| Crystal | Space group | System | expt. | Functional | Remark | Result |
|---|---|---|---|---|---|---|
| hcp K | - | - | K (Im-3m): volume 72.23 Å³/atom (78 K, diffraction) | PET-OMAD-S (machine-learned potential) | - | mean atomic volume 71.0 A^3/atom |
| Co₃Ni₃Sb₂ | P4mm, no. 99 | - | - | WC | - | DOS near EF (about ±0.4 eV) 0.875 states/eV per atom; highest spin moment of any atom 0.522 Bohr magnetons |
| BiSbI5Br | - | sheet | - | DFT-LDA | doubtful | ionization potential 6.32 eV |
| Cd2SeSO8 | Amm2 | - | - | DFT (PBE) | - | lattice constant a 7.356 Å; b-axis lattice constant 5.560 Å; c-axis length 8.530 Å; ρ 4.416 g/cm³; mean nearest-neighbor separation 1.696 Å; mean Cd–neighbor distance (6 nearest neighbors) 2.344 Å |
| PtPdSi2 | Pmn21 | - | - | DFT (PBEsol) | - | mean atomic volume 14.7 A^3/atom |
| CoB(010) | Cmcm, no. 63 | 7.1-Å-thick slab | - | SevenNet-l3i5 (machine-learned potential) | - | E_surf 2.33 J m⁻² |
| PdSe₂ | Pa3̄, no. 205 | Seᵢ[0] center, calculated in a cell of 24 atoms | - | DFT (PBEsol) | - | largest displacement magnitude among host-lattice atoms 1.274 Å |
| LiAgF₄(001) | P2₁/c, no. 14 | 8.1-Å-thick slab | - | PBE+D3(BJ) | - | theoretical Eg (direct) 1.218 eV |
| corundum-type Ti₂O₃ | R3̄c, no. 167 | Zr_Ti center, dopant: Zr, 25% | - | GFN1-xTB (tight binding) | - | DOS near EF (about ±0.4 eV) 1.361 states/eV per atom |
| InSb₃Te₆ | - | V_Te[0] center (site 1 of 6) in a sheet, calculated in a cell of 20 atoms | - | HSEsol | doubtful | EA 4.55 eV |
| Nb₃Te₄(0001) | P6₃/m, no. 176 | 7.3-Å-thick slab | - | DFT (PBE) | - | mean nearest-neighbor separation 2.713 Å; extent of the slab's atomic coordinates along the surface normal 6.070 Å; smallest interatomic separation 2.631 Å |
| FeTi2S4 | C2/m | - | - | DFT-LDA | - | mean atomic volume 14.3 A^3/atom |
| CdHg₃SeTe₃ | Pmm2, no. 25 | Cdᵢ[0] center, vs. pure elements, 32 atoms/cell | - | vdW-DF-cx | doubtful: it includes the strain energy of another functional's geometry | defect formation energy 1.44 eV |
| h-MgO(0001) | - | 12.7-Å-thick slab | MgO (Fm-3m): electron affinity 1 eV | revPBE+D3 | - | EA 1.93 eV |
| Ge₂Sb₂Te₅(010) | Cm, no. 8 | 12.2-Å-thick slab | bulk Ge2Sb2Te5 (hexagonal, P-3m1): optical gap 0.5 eV | HSE06 hybrid DFT | - | theoretical Eg (direct) 0.822 eV |
| ordered PtGe₀.₅Si₀.₅(100) | Pmn2₁, no. 31 | 3.6-Å-thick slab | - | DFT (PBEsol) | - | DOS near EF (about ±0.2 eV) 0.482 states/eV per atom |